First-principles data

| crystal | space group | case | observed | functional | remark | result |
|---|---|---|---|---|---|---|
| rock-salt YS | - | point defect Cl_S, 1 of 16 replaced | - | LDA | - | energy of substitution 1.48 eV |
| Y5TiN6 | No. 12 | - | - | r2SCAN | - | min. internuclear distance 2.252 Å |
| Mg3PdGa2Al3 | P-62m | (10-10) surface, 11.9 Å film | - | PBEsol | - | surface energy 1.06 J/m2 |
| Ni2SiO4 | No. 227 | point defect Cu_Ni, 1 of 8 replaced | - | HSE06 | - | computed largest energy gap near the Fermi level 2.760 eV; computed E_gap (HOMO-LUMO) 2.760 eV; M_tot per cell 15 μB; maximum site-projected spin moment 1.743 μB |
| Ni7Al | No. 225 | point defect B_i^{×}, 32-atom host supercell | - | r2SCAN+rVV10 | doubtful | M_tot per cell 14.21 μB |
| fergusonite LaNbO4 | - | point defect Ru_Nb, 1 of 4 replaced | undoped LaNbO4 (monoclinic fergusonite, C2/c): band gap 4.35 eV (powder, UV-vis diffuse reflectance) | r2SCAN+D3(BJ) | - | computed largest energy gap near the Fermi level 1.133 eV; computed E_gap (HOMO-LUMO) 0.432 eV |
| Sc3CoCu2 | No. 65 | point defect V_Sc^{×} (8-fold site), 24-atom host supercell | - | r2SCAN | - | density of states within about 0.4 eV of the Fermi energy 0.738 states/eV per atom; spin polarisation near the Fermi level -3.88 %; M_tot per cell 0.828 μB; maximum site-projected spin moment 1.115 μB |
| NaO3 | Imm2 | (110) surface, 13.4 Å film | - | r2SCAN | - | electron work function 4.55 eV |
| MgCd3SSe3 | No. 8 | - | - | HSE06 | - | min. internuclear distance 2.476 Å |
| Cs2AgIrCl6(110) slab | No. 225 | 10.7-Å-thick slab | - | HSE06 | - | surface energy 0.21 J/m2 |
| Bi4Si3O12 | No. 220 | point defect Te_Bi, 1 of 8 replaced | - | r2SCAN | - | M_tot per cell 1 μB |
| Ti2NbAl3 | No. 65 | - | - | r2SCAN | - | enthalpy of formation -0.44 eV per atom |
| BaPt4Si4 | I4/m | Cs substituting for Ba, 1 in 4 | - | r2SCAN+SOC | - | density of states within about 0.4 eV of the Fermi energy 0.214 states/eV per atom |
| MgRuO4 | Pnc2 | neutral Ru-on-Mg antisite, 24-atom cell | - | r2SCAN+D3(BJ)-ATM | - | density of states within about 0.4 eV of the Fermi energy 0.624 states/eV per atom |
| Hg3S2Se(010) slab | No. 9 | 12.7-Å-thick slab | - | r2SCAN | - | surface energy 0.20 J/m2 |
| KZrSe2F | No. 11 | - | - | PBEsol | - | wavenumber of the lowest-lying optical phonon at the Brillouin zone centre (negative if imaginary) 29.30 cm⁻¹ |
| SrCo2GeN(100) slab | No. 63 | 7.8-Å-thick slab | - | HSE06 | - | density of states within about 0.2 eV of the Fermi energy 0.391 states/eV per atom |
| CdMgZnO3 | No. 36 | - | - | PBEsol | - | harmonic mean of the directional hole effective masses 0.665 m_0; ΔE_mix vs. P21 CdZn2O3 and P21 CdMg2O3 -5.488 meV/atom |
| FeN4 | P-1 | - | - | r2SCAN | - | magnetic moment 0.00 Bohr magnetons per atom |
| Ga13C2 | No. 166 | - | - | HSE06 | - | density of states within about 0.4 eV of the Fermi energy 0.259 states/eV per atom |
| Al5P4As(010) slab | No. 8 | 3.9-Å-thick slab | - | r2SCAN+D4 | doubtful: it includes the strain energy of another functional's geometry | surface energy 0.89 J/m2 |
| Hf3ZrSe4Te4 | No. 156 | point defect Sb_Te (site 2 of 4), 1 of 12 replaced | - | r2SCAN+D3(BJ) | - | lattice parameter a 3.839 Å; lattice constant c 26.11 Å; mean distance between the dopant and its 3 nearest neighbours 2.885 Å; relative change in mean atomic volume -0.455 % |
| Sr2ZnTe2F2 | No. 115 | point defect Br_F (site 2 of 2), 1 of 8 replaced | - | r2SCAN | - | lattice parameter a 4.297 Å; lattice constant c 9.515 Å; mean distance between the dopant and its 4 nearest neighbours 2.851 Å; relative change in mean atomic volume 4.552 % |
| Sn3Ge7C2 | No. 8 | - | - | r2SCAN | - | density of states within about 0.4 eV of the Fermi energy 0.145 states/eV per atom |
| TiTaSi | No. 157 | point defect Ti_Ta^{×}, 27-atom supercell, referenced to the pure elements | - | LDA | doubtful: it includes the strain energy of another functional's geometry | defect formation energy -0.40 eV |
| Cs4O5At | I4 | neutral O interstitial, 30-atom cell, from the pure elements | - | r2SCAN | - | defect formation energy 1.81 eV |
| W2TiMoS8 | No. 25 | point defect V_S^{×} (next to 1 Mo and 2 W), 24-atom supercell, referenced to the pure elements | - | HSE06+D3(BJ) | doubtful: it includes the strain energy of another functional's geometry | defect formation energy 4.18 eV |
| Ag4Al3 | No. 107 | point defect Sn_Al (site 3 of 3), 1 of 15 replaced | - | PBEsol | - | energy of substitution 0.55 eV |
| Mg3Rh2PdIn3 | P-62m | neutral In vacancy, 27-atom cell | - | PBEsol | - | density of states within about 0.4 eV of the Fermi energy 0.464 states/eV per atom |
| Pb8S4Te3Se | - | 2D sheet | - | HSE06@PBE | - | computed energy gap 1.63 eV |
| InGa4Al(100) slab | No. 12 | 10.2-Å-thick slab | - | HSE06 | doubtful: it includes the strain energy of another functional's geometry | surface energy 0.53 J/m2 |
| InGa3Al3N7 | No. 160 | point defect V_Ga^{×} (site 2 of 3), 42-atom supercell, referenced to the pure elements | - | PBEsol | - | defect formation energy 7.44 eV |